Computed values

Within PBEsol, tetragonal MgPd5Zn2 (100) (I4/mmm, no. 139) (slab thickness = 6.1 Å) (remark: doubtful) is found to have a density of states within about 0.2 eV of the Fermi energy of 0.376 states/eV per atom. Within HSE12s, orthorhombic GaAl3BAs5 (100) (Imm2, no. 44) (slab thickness = 3.9 Å) is found to have an electron affinity χ of 3.70 eV. Within optB86b-vdW, cubic Ba2AuP (Fm-3m, no. 225) (remark: doubtful: it includes the strain energy of another functional's geometry) is found to have a formation energy per atom of -0.99 eV per atom. Within LDA, tetragonal HfIr8 (100) (I4/mmm, no. 139) (slab thickness = 8.2 Å) is found to have an E_vac − EF of 4.73 eV. Within r2SCAN, the (10-10) surface of La2BiS (R-3m) (7.6 Å film) is found to have an E_vac − EF of 2.85 eV. Within r2SCAN, a neutral V-on-Cr antisite in TiV2Cr (P4/mmm) (32-atom cell, from the pure elements) is found to have a defect formation enthalpy ΔHf of -0.11 eV. Within r2SCAN+rVV10, Fe_Pd (next to 4 Pd, 3 Zn and 4 Zr) in trigonal Zr2Pd4ZnAl (P-3m1, no. 164) (1 of 16 replaced) is found to have a density of states within about 0.4 eV of the Fermi energy of 0.547 states/eV per atom. Within PBEsol, tetragonal ordered HgS0.4Te0.6 (100) (I-4m2, no. 119) (slab thickness = 6.7 Å) (remark: doubtful: the cell's symmetry or starting geometry may have kept it from a lower structure) is found to have a valence band maximum below the vacuum level of 4.88 eV. Within HSE06, AgHg2AlS4 (I-42m) is found to have an atomic volume of 23.6 Å³ per atom. Si_In (site 1 of 3) in monoclinic In3Ga3B2As8 (Pm, no. 6) (1 of 6 replaced) was studied in PBEsol (remark: doubtful), where its substitution energy E_sub equals 0.61 eV. Within r2SCAN, tetragonal VMoO5 (P4/n, no. 85) is found to have a density of states within about 0.4 eV of the Fermi energy of 0.088 states/eV per atom, a degree of spin polarisation around EF of 44.05 % and a largest atomic spin magnetic moment of 0.896 μB. When it is measured, the ordered moment is 0.41 μB (for V, 2 K, neutron powder diffraction). Within r2SCAN+rVV10, WHfTe2S2 (Cm) is found to have a density of states within about 0.4 eV of the Fermi energy of 0.505 states/eV per atom, a modulus of rigidity (Hill average) of 22.71 GPa, a Hill-averaged Young's modulus of 57.17 GPa and a Voigt-Reuss-Hill Poisson ratio ν_VRH of 0.259.